| crystal | space group | case | functional | remark | result | expt. |
|---|---|---|---|---|---|---|
| trigonal In$_3$PAs$_2$ | P3m1 | (11$\bar{2}$0) face, thickness t = 4.3 Å | AM05 | doubtful: it includes the strain energy of another functional's geometry | surface energy 0.42 J/m2 | - |
| orthorhombic ordered Ba$_{0.5}$Ca$_{0.5}$Al$_4$ | Cmmm | - | GGA-PBE | - | lattice constant a 6.306 Å; lattice constant b 11.30 Å; lattice constant c 6.329 Å; density 2.895 g/cm³; mean distance to the nearest neighbour 2.810 Å; mean distance from Al to its 4 nearest neighbours 2.688 Å | - |
| rock-salt LaAs | Fm$\bar{3}$m | - | PBE+D3(BJ) | - | volume 28.9 Å³/atom | volume 28.72 Å³/atom (diffraction) |
| tetragonal ordered CdTe$_{0.5}$Se$_{0.5}$ | P$\bar{4}$m2 | - | optB88-vdW | - | shear modulus (Hill average) 12.49 GPa; Young's modulus (Hill average) 34.03 GPa; highest zone-centre vibration of the computed cell 163.5 cm⁻¹; energy of mixing from CdTe and CdSe in the F-43m structure 12.41 meV/atom; Poisson's ratio (Hill average) 0.363; longitudinal speed of sound in a polycrystal 3.277 km/s | - |
| monoclinic Pt$_3$SSe$_5$ | Cm | two-dimensional crystal, 2-layer slab | DFT-LDA | doubtful | electron affinity 4.69 eV | - |
| tetragonal Sn$_2$CuO$_3$ | P4/nmm | - | MACE-MPA-0 (machine-learned potential) | doubtful: it includes the strain energy of another functional's geometry | energy of formation -1.14 eV/atom | - |
| YInTeSe | R3m | (11-20) surface, 4.2 Å film | AM05 | doubtful: it includes the strain energy of another functional's geometry | surface energy 0.41 J/m2 | - |
| trigonal GaAl$_2$P$_3$ | P3m1 | (11$\bar{2}$0) face, thickness t = 7.8 Å | GGA-PBE | - | calculated smallest direct gap 1.565 eV | - |